First-principles data

r²SCAN+rVV10 predicts that the (111) surface of Hf2SnSb3 (space group P-4m2) has a work function of 4.4 eV. Our DFT code (r²SCAN) gives Zn-doped (10^20.7 cm⁻³) CuGaSe2 alloyed with 20% CuGaS2 and grown at 950 °C with an anion share of 1 and a Cu share of 1 an acceptor level of 0.0497 eV. r²SCAN predicts that KCuSc2Te4 (space group P2/m, #10) has a computed band gap of 0.6 eV. r²SCAN, with faces that PET-OMat relaxed and DFT didn't gives NiBe3Al2 (space group R-3m, #166) (face: (0 0 1)) a formation energy of a 5 nm particle, from slabs that a learned potential alone relaxed of -0.172 eV per atom. VASP (PBEsol) predicts that Ge, doped with 10^20.7 cm⁻³ Ga, grown at 700 °C with 10^−2.5 bar of hydrogen, annealed at 400 °C has a log10 of the holes per cm³ of 20.70, an acceptor level of 0.00790 eV and a log10 of the solubility per cm³ of 20.83. r²SCAN predicts that NdOCl (space group P4/nmm, #129) has a volume of 19 Å³/atom. As measured, it has a volume of 18.25 Å³/atom (diffraction). r²SCAN gives SnF2 (space group Fm-3m) a density of 5.27 g/cm³, an energy above competing phases of 143 meV/atom and a cohesive energy of 3.93 eV/atom. Measurements on SnF2 (C2/c) find a cohesive energy of 3.81 eV per atom (heats of formation). Measurements on SnF2 (monoclinic, C2/c) find a density of 4.87 g/cm³ (single crystal). r²SCAN gives Y3O4I (space group Cmcm, #63) a computed least direct gap of 4.96 eV.